Calculated properties

HSE06 gives HgCdSi2As4 in I-4, tetragonal a calculated E_gap of 0.97 eV.

r2SCAN predicts that beta-tantalum oxynitride has a calculated E_gap of 2.35 eV. As measured, it has a band gap of 2.5 eV (approximate value).

HSE06 predicts that LiBeB5As in C2/m, monoclinic has a calculated E_gap of 3.02 eV.

r2SCAN gives Li13InNb14O28 in P3, trigonal a calculated E_gap of 0.41 eV.

HSE06 gives GaAlO3 in R-3, rhombohedral a calculated E_gap of 6.04 eV. In the lab, GaAlO3 (alloy, R-3c) shows a band gap of 6.45 eV (film, XPS energy-loss onset).

HSE06 predicts that BaMgGeO4 in P63 has a calculated E_gap of 5.46 eV.

HSE06 predicts that MoN2H2 in R3m, rhombohedral has a calculated E_gap of 2.44 eV.

r2SCAN predicts that CsAlGeO4 in P21, monoclinic has a calculated E_gap of 4.49 eV.

r2SCAN+U gives Cu5AuGe5BO18 in P1 a calculated E_gap of 1.86 eV.

r2SCAN predicts that TlTa2S4 in P21/m has a calculated E_gap of 0.00 eV.

r2SCAN predicts that Er4RuOs in C2/c, monoclinic (remark: 4f levels left out) has a calculated E_gap of 0.00 eV.

HSE06 gives Sr4Ca6(O2)(PO4)6 in P3, trigonal a calculated E_gap of 4.69 eV.

r2SCAN gives KSc8Co6Te2 in P4/mmm, tetragonal a calculated E_gap of 0.00 eV.

HSE06 predicts that BaSc2O4 in C2/c has a calculated E_gap of 5.60 eV.

r2SCANh gives CuCdGeO4 in P4122, tetragonal a calculated E_gap of 2.15 eV.

r2SCAN gives CsRbZn8Sb2Te6O32 in P2, monoclinic a calculated E_gap of 1.62 eV.

HSE06 gives RbK2VO4 in Pnma, orthorhombic a calculated E_gap of 5.64 eV.

r2SCANh predicts that LiHf3NiPd2AlSn2 in Imm2, orthorhombic has a calculated E_gap of 0.91 eV.

HSE06 gives Ba2HgSe2 in P42/mcm a calculated E_gap of 1.75 eV.

HSE06 predicts that V4O9 in C2/m, monoclinic has a calculated E_gap of 0.00 eV.

HSE06 predicts that thallium(I) perrhenate in I41/a, tetragonal has a calculated E_gap of 4.06 eV.

evGW0 gives PSeBr in P21/c, monoclinic a calculated E_gap of 3.29 eV.

r2SCANh predicts that KBa7MgAl12SbO24 in R3m, rhombohedral has a calculated E_gap of 1.96 eV.

HSE06 predicts that BaPdSnSe4 in I4/mcm, tetragonal has a calculated E_gap of 1.79 eV.

HSE06 gives Bi3Ni2CoO8 in Pmc21 a calculated E_gap of 2.55 eV.

HSE06 gives thallium(I) molybdate in C2, monoclinic a calculated E_gap of 4.13 eV.

HSE06 gives MnFeAl3Si in Amm2, orthorhombic a calculated E_gap of 0.12 eV.

HSE06 predicts that roquesite (copper indium sulfide) has a calculated E_gap of 1.29 eV. As measured, CuInS2 (I-42d) has a band gap of 1.55 eV (chalcopyrite, single crystal, optical absorption).

G0W0 with spin-orbit coupling predicts that LiSbO2 in C2/c, monoclinic has a calculated E_gap of 3.57 eV.

HSE06 gives Mg12C15H16Br24 in P3, trigonal a calculated E_gap of 2.92 eV.

HSE06 predicts that GeNb2Te4 in P2/m, monoclinic has a calculated E_gap of 0.00 eV.

r2SCAN predicts that Bi2Re3O12 in P-3m1 has a calculated E_gap of 0.00 eV.